DFT results

optB86b-vdW predicts that ZrMoN₂ (zirconium molybdenum nitride) [P3̄m1, No. 164] (+3% (112̄0) biaxial strain) (remark: doubtful) has a ⟨vF⟩ of 3.063 10⁵ m/s.

PET-MAD-S 1.6 (machine-learned potential) predicts that InGa₂Al₂As₅ (indium gallium aluminum arsenide) [R3m, No. 160] (remark: without LO-TO splitting) has a highest Γ-point phonon frequency of 383 cm-1.

LDA predicts that Co₂ZrSi₂ (cobalt zirconium silicide) [I4/mmm, No. 139] (-0.75% axial strain in the [110] direction) has an electronic DOS in a window of about ±0.2 eV centered on the Fermi energy of 0.493 states/eV per atom, a ΔE vs. the undeformed cell of 0.687 meV per atom and a uniaxial stress σ (positive in tension) of -2.614 GPa.

Experiment gives YTaO4 (P2/c) a volume of 12.22 Å³/atom (diffraction). r²SCAN predicts that YTaO₄ (yttrium tantalate) [P4̄m2, No. 115] has a V/N of 11.4 Å³ per atom.

Experimentally, Pt (Fm-3m) at ambient pressure has a volume of 15.09 Å³/atom (diffraction). r²SCAN predicts that Pt [Fm-3m] (at 4 GPa) has a V/N of 15.1 Å³ per atom.

rev-vdW-DF2 gives WHfS₂Te₂ [P6̄m2, No. 187] (-1% (0001) biaxial strain) a lattice parameter a of 3.487 angstrom, a unit-cell edge length c of 13.16 angstrom, a mass density of 8.167 g cm⁻³, an average distance from each atom to its closest neighbor of 2.644 angstrom, a shortest center-to-vertex distance in the Hf coordination polyhedron of 2.556 angstrom and a longest center-to-vertex distance in the Hf coordination polyhedron of 2.556 angstrom.

AM05 gives Al₅NP₃As [Imm2, No. 44] (remark: doubtful) an orientationally averaged effective hole mass (harmonic average) of 0.341 m_0.

PBE predicts that NiPd [P-3m1] (-1.5% uniaxial strain along [11-20]) has an electronic DOS in a window of about ±0.2 eV centered on the Fermi energy of 1.669 states/eV per atom, a degree of spin polarisation around EF of -57.46 %, a max. atomic spin moment ms of 0.758 μ_B, a ΔE vs. the undeformed cell of 1.834 meV per atom and a uniaxial stress σ (positive in tension) of -3.093 GPa.

HSE06 gives Ga4Al2N5Sb [Pm] a calculated energy gap of 0.00 eV.

r²SCAN gives HfGe₄SiN₈ [R3m, No. 160] (-0.8% (101̄0) biaxial strain) a unit-cell edge length c of 14.21 angstrom, a mass density of 7.118 g cm⁻³, an average distance from each atom to its closest neighbor of 1.922 angstrom, a shortest center-to-vertex distance in the N coordination polyhedron of 1.872 angstrom, a longest center-to-vertex distance in the N coordination polyhedron of 2.042 angstrom and a strain perpendicular to the (101̄0) plane of 0.590 %.

In experiments on AgMg (Pm-3m), the volume is 16.85 Å³/atom (diffraction). MACE-MPA-0 (machine-learned potential) predicts that AgMg [Pm-3m] has a V/N of 18.5 Å³ per atom.

PBE gives Hg₅Zn₃S₇Se [P3m1, No. 156] (-0.5% (112̄0) biaxial strain) a lattice parameter a of 4.088 angstrom, a unit-cell edge length c of 27.13 angstrom, a mass density of 6.320 g cm⁻³, an average distance from each atom to its closest neighbor of 2.481 angstrom, a shortest center-to-vertex distance in the S coordination polyhedron of 2.344 angstrom and a longest center-to-vertex distance in the S coordination polyhedron of 2.577 angstrom.